Crystal; Symmetry; Case; experiment; Method; Remark; Result
Hg3Zn2Se2Te3; R3m; -; -; HSE06; -; heat of formation -0.43 eV atom⁻¹
Ca3La3Al2GaSi3; C2; -; -; r2SCAN; -; heat of formation -0.62 eV atom⁻¹
tetragonal Sr-Co-Pb compound SrCo2Pb2; No. 139; -; -; HSE06; -; "C33 104.7 GPa; C44 33.31 GPa; Poisson's ratio from the Hill-averaged bulk and shear moduli 0.272; longitudinal sound velocity vl (polycrystalline) 3.530 km/s; S-wave velocity of the polycrystalline material 1.975 km/s; Debye temperature from elastic constants 232.8 K"
Cs2HfCl6; Fm-3m; -; -; PBEsol; -; heat of formation -2.10 eV atom⁻¹
trigonal ordered Ba0.5Ca0.5ZnCd; No. 164; -; -; r2SCAN; -; heat of formation -0.30 eV atom⁻¹
hexagonal MoO3 (molybdenum trioxide); No. 173; +1.2% biaxial strain in the (10-10) plane; MoO3 (orthorhombic alpha-MoO3, Pnma): smallest direct gap 3.2 eV (nanostructure, diffuse reflectance spectroscopy); B1WC; -; computed minimum direct band gap 3.893 eV
PbReF6; R-3; -; -; BEEF-vdW; -; magnetic moment 0.38 Bohr magnetons per atom
orthorhombic SrLaAgSSe2; No. 63; -; -; HSE06; -; heat of formation -1.78 eV atom⁻¹
tetragonal ordered Ge0.5Si0.5O2; No. 82; -; -; HSE06; -; "mass density 2.896 g cm⁻³; average nearest-neighbour interatomic distance 1.637 Å; cell length a 5.030 Å; c 7.465 Å; ⟨dNN⟩ (Ge site, 4-fold coordination) 1.732 Å"
Ag2CoSnS4; I-42m; -; -; r2SCAN; not the ground state; minimum optical phonon frequency ω_min at the Γ point (imaginary modes negative) 48.80 cm^-1
Cd2Be2SSe3; Amm2; -; -; PBEsol; -; static εr 10.0
hexagonal Zr2S (zirconium sulfide); No. 194; -; -; HSEsol; -; density of states N(E) averaged over approximately EF ± 0.2 eV 0.301 states/eV per atom
rhombohedral NaRuF6 (sodium ruthenium fluoride); No. 148; +1% biaxial strain in the (0001) plane, other dimensions held; -; r2SCANh; -; magnetic moment 0.38 Bohr magnetons per atom
tetragonal Ti-Co-Ag compound Ti4CoAg; No. 123; -; -; PBEsol; -; bulk elastic modulus 140 GPa
monoclinic KBO2 (potassium metaborate); No. 12; -; -; PBEsol; doubtful; directionally averaged hole effective mass (harmonic mean) 2.992 mₑ
coesite (silica); No. 15; -1% biaxial strain in the (010) plane; unstrained SiO2 (amorphous, vitreous silica): static permittivity 3.8 (293 K); PBEsol; -; static εr 5.4